DFT-PBE gives a sheet of HfSe2 (+1.6% biaxial strain in its plane) a CBM depth below vacuum of 5.04 eV.

DFT-PBE gives PdPt (P3̄m1, no. 164) a density ρ of 16.12 g/cm³, a mean distance to the closest neighbouring atom of 2.760 Å, a unit-cell edge length a of 2.760 Å, a c-axis lattice parameter of 9.414 Å and a ⟨d⟩ from the Pt site to its 12 NNs of 2.807 Å.

SevenNet-l3i5 (machine-learned potential) gives HfZr₂TiN₂ (Amm2, no. 38) an atomic volume of 15.2 Å³ per atom.

PET-OMAD-S (machine-learned potential) predicts that Ge₃C (P3m1, no. 156) (remark: without LO-TO splitting) has a highest Γ-point phonon frequency of 648 cm^-1.

PET-OMat-S (machine-learned potential) predicts that Ni₂GeSi (P2₁, no. 4) (-2.4% isotropic strain within the (001) plane) has an E(ε) − E(0) of 3.459 meV atom⁻¹ and a mean in-plane normal stress in the tension-positive convention of -1.538 GPa.

PET-MAD-S 1.6 (machine-learned potential) predicts that Sr₂CaHf₂O₇ (I4mm, no. 107) (under 4.5 GPa pressure) has an atomic volume of 14.0 Å³ per atom.

DFT-PBE gives LaFe₂Si₂ (I4/mmm, no. 139) an atomic volume of 16.4 Å³ per atom.

DFT-PBE predicts that Ti₃Al₅ (Pmmm, no. 47) has an E_form of -0.42 eV per atom.

DFT (LDA) predicts that HfZrCl₈ (P2, no. 3) (+1.5% isotropic strain within the (001) plane) (remark: doubtful) has a harmonic mean of the directional hole effective masses of 1.964 m₀.

PET-OMat-S (machine-learned potential) gives cubic perovskite BaMoO3 (Pm-3m) an atomic volume of 14.2 Å³ per atom.

revPBE predicts that In₃BN₄ (Pm, no. 6) (remark: doubtful: the gap is so narrow that the bands may be inverted) has a harmonic mean of the directional hole effective masses of 0.114 m₀.

PBE+D3(BJ) gives PbHgSe2 (P-6m2) a unit-cell edge length a of 4.335 Å, a c-axis lattice parameter of 16.59 Å, a density ρ of 6.960 g/cm³, a mean distance to the closest neighbouring atom of 2.723 Å, a distance from lead to the closest atom in its first coordination shell of 2.860 Å and a maximum first-shell Pb–neighbour separation r_max of 2.860 Å.

DFT-PBEsol predicts that Hf₈C₅ (R3̄m, no. 166) has an atomic volume of 15.0 Å³ per atom.

PET-OMat-S+D3(BJ) (machine-learned potential) gives In4GaP3Sb2 (Cm) an incompressibility of 54 GPa.

DFT-PBE gives palladium (Fm3̄m, no. 225) a density ρ of 11.55 g/cm³, a mean distance to the closest neighbouring atom of 2.787 Å, a unit-cell edge length a of 3.941 Å and a ⟨d⟩ from the Pd site to its 12 NNs of 2.787 Å. In experiments on it, the density is 12.02 g/cm³ (at STP) and a = 3.88 Å.

DFT (LDA) predicts that Sc₃TiN₄ (Pm3̄m, no. 221) (remark: doubtful) has a N(E) within ~0.2 eV of E_F of 0.157 states/eV per atom.

DFT-PBEsol gives MoHfSiN (R3m, no. 160) a calculated VBM–CBM gap of 0.00 eV.

DFT-PBEsol predicts that GaAlNAs (Cm, no. 8) (50% unlike-species pairs, Cm ordering) has an E_form of -0.49 eV per atom.

PET-OMAD-S (machine-learned potential) gives In₂B₂N₃P (Amm2, no. 38) (remark: doubtful: it relaxed to a cell whose proportions differ from the given one's by over 8%) an E_form of 0.15 eV per atom.

PBE+D3 predicts that Al₂AsPO₈ (P222, no. 16) (remark: doubtful) has a harmonic mean of the directional hole effective masses of 4.596 m₀.

DFT-PBEsol gives thenardite (disodium sulfate) (Fddd, no. 70) ((001) plane strained biaxially by +4.5%, remaining dimensions unchanged) an average electron effective mass of 0.53 m₀.

DFT-PBEsol predicts that CoCdCr4O8 (F-43m) (remark: not the ground state) has a magnetic moment per atom of 1.07 μ_B/atom.

DFT-PBEsol gives Pt₆TiSi₂ (P6̄, no. 174) (under 9 GPa pressure) a N(E) within ~0.2 eV of E_F of 0.220 states/eV per atom.

MACE-MPA-0 (machine-learned potential) gives GeSi3O8 (P321) (P321 order with 12% unlike pairs) a configurational energy (P3 ordering taken as zero) of -3.201 meV atom⁻¹.

DFT-PBE predicts that Al₄P₂AsSb (R3m, no. 160) has an elastic stiffness c13 of 33.96 GPa, an elastic stiffness c33 of 138.3 GPa, an elastic stiffness c44 of 34.09 GPa, a VRH Poisson's ratio of 0.256, a hardness (Vickers, empirical estimate) of 5.921 GPa and a longitudinal sound speed in the polycrystalline material of 6.099 km/s.

DFT-PBE gives Sn2GeSiO8 (Cmm2) (+2% biaxial strain in the (001) plane) a unit-cell edge length a of 6.616 Å, a cell parameter along the b axis of 6.632 Å, a c-axis lattice parameter of 6.001 Å, a density ρ of 5.879 g/cm³, a mean distance to the closest neighbouring atom of 1.893 Å and a distance from oxygen to the closest atom in its first coordination shell of 1.805 Å.

DFT-r2SCAN predicts that MgCdS₂ (R3̄m, no. 166) (under 12 GPa pressure) has an atomic volume of 16.9 Å³ per atom.

SevenNet-0 (machine-learned potential) predicts that Ir₄GeSi₃ (R3, no. 146) has a min. optical phonon freq. at Γ (imag. as negative) of 61.56 cm^-1.

rigid-ion Morse (force field) predicts that SnSi2O6 (C222) has an atomic volume of 16.8 Å³ per atom.

DFT-PBE predicts that wurtzite indium monophosphide has an atomic volume of 26.4 Å³ per atom. Measurements on InP (F-43m) find a volume of 25.03 Å³/atom (diffraction).

RPBE gives SrNbSbS₆ (P312, no. 149) (remark: doubtful: it includes the strain energy of another functional's geometry) an E_form of -0.70 eV per atom.

MACE-MPA-0 (machine-learned potential) predicts that LiMgH₂ (P4/mmm, no. 123) has an atomic volume of 11.7 Å³ per atom.